Simulation summary

Within DFT-r2SCAN, the (110) HgCu2GeSeS3 surface in Cm is found to have a surface energy σ of 0.42 J m-2. CuPdLi in P4mm was studied in DFT-r2SCAN, where its shear modulus μ equals 32 GPa and its elastic modulus equals 87 GPa. Within r2SCAN+rVV10, Cd2TeS in I-42d is found to have an atomic volume of 29.4 Å³/atom. Within DFT-PBEsol, the (011) Ir2Si surface in Pnma is found to have an electron work function of 5.02 eV. In2SrS4 in Imma was studied in DFT-r2SCAN, where its atomic volume equals 25.7 Å³/atom. Experimentally, In2SrS4 (Fddd) has a volume of 25.66 Å³/atom (diffraction). the (201) CdCa2SrO4 surface in Cmmm was studied in the study of adsorption in HSE06 (starting from r2SCAN's structures), where its HSE06 ΔE_ads(F) equals 0.95 eV. Within DFT-r2SCAN, Ir7Co24MgSc16 in C2/m is found to have an atomic volume of 14.5 Å³/atom. antiperovskite SnMn3N was studied in DFT-r2SCAN, where its theoretical bandgap equals 0.00 eV. Within DFT-PBEsol, the (110) In2RhLi surface in Fm-3m is found to have an electron work function of 4.28 eV. Within r2SCAN+rVV10, a neutral Cd monovacancy in BeCdSe2 in Pna2_1 (Cd-rich) is found to have a ΔEf of 3.81 eV. Within r2SCAN+rVV10, against HSE06's band edges, Ca on Sc's site in Ba3ScBi3 in Cmce is found to have an acceptor level position above Ev of 0.12 eV and a depth of the defect's deepest level from the nearer band edge of 0.12 eV. the (331) Tc2WTi surface in Fm-3m was studied in DFT-r2SCAN, where its surface energy σ equals 3.38 J m-2. Within DFT-HSE06, columbite-(Mn) (Nb2MnO6) is found to have a theoretical bandgap of 3.43 eV. Within r2SCAN+rVV10, Cu2Ga2TeSe3 in C2 is found to have a bulk elastic modulus of 68 GPa. Within the study of adsorption in BEEF-vdW (on RPBE's structures), the (110) surface of Co9Si4 in I4/mcm (slab: large) is found to have a BEEF-vdW error estimate for E_ads(S) of 0.18 eV. ZnTeO4 in P2/c was studied in r2SCANh, where its total magnetic moment per atom equals 0.00 Bohr magnetons per atom.